Computed values

Crystal	Symmetry	experimental value	Theory	Remark	Heat of formation [eV/atom]
PtNi	#166	PtNi (P4/mmm): formation enthalpy = -19 kJ/mol (298 K, calorimetry)	rVV10	doubtful: it includes the strain energy of another functional's geometry	0.01
SrAl2HfO6	P4/mmm	-	DFT-LDA	doubtful: it includes the strain energy of another functional's geometry	-3.30
LiIn3O2	R-3m	-	SevenNet-l3i5 (machine-learned potential)	doubtful: it relaxed to a cell whose proportions differ from the given one's by over 8%	-0.66
hafnium ditelluride (HfTe2)	#164	-	DFT-LDA	doubtful: it includes the strain energy of another functional's geometry	-0.80